Calculated properties

* Hg7 K2 (No. 164): optB86b-vdW V/N 29.3 Å³ per atom
* In3 Ni2 (No. 164): PET-OMat-S (machine-learned potential) V/N 18.2 Å³ per atom [experimental value: volume 17.65 Å³/atom (diffraction)]
* Ge2 Hf1 Si2 Ti1 (No. 5): PET-OMAD-S (machine-learned potential) V/N 15.7 Å³ per atom
* ω-zirconium (No. 191): ADP (force field) V/N 22.7 Å³ per atom [experimental value: Zr (Im-3m): volume 23.72 Å³/atom (diffraction)]
* MgCuP (Pnma): PBEsol V/N 14.5 Å³ per atom
* trigonal tellurium: SevenNet-l3i5+D3(BJ) (machine-learned potential) V/N 32.1 Å³ per atom [experimental value: volume 34.00 Å³/atom (diffraction)]
* La1 Mn1 Si2 (No. 63): PBEsol V/N 18.0 Å³ per atom [experimental value: volume 18.86 Å³/atom (293 K, diffraction)]
* Cd1 Hg1 S1 Se1 (No. 160): PBE+D3 V/N 27.7 Å³ per atom
* pyrophanite (manganese metatitanate) (No. 148): PBEsol (remark: not the ground state) V/N 10.5 Å³ per atom [experimental value: volume 10.89 Å³/atom (diffraction)]
* ordered HgSe$_{0.8}$Te$_{0.2}$ (No. 119): SevenNet-0 (machine-learned potential) V/N 32.0 Å³ per atom
* Cd2 S3 Zn1 (No. 156): MACE-MPA-0 (machine-learned potential) V/N 24.2 Å³ per atom
* Ti2Zn5Rh (I4/mmm): PBE V/N 14.6 Å³ per atom
* CrPtTe4 (P-3m1): PBEsol V/N 24.5 Å³ per atom
* Al2 Cl4 Cr1 Mn1 O4 (No. 42): rVV10 V/N 15.7 Å³ per atom
* Ga2BP3 (Cc): PET-MAD-S 1.6 (machine-learned potential) V/N 16.9 Å³ per atom
* Co2 Ni1 Si4 Ti2 (No. 156): PBEsol V/N 13.7 Å³ per atom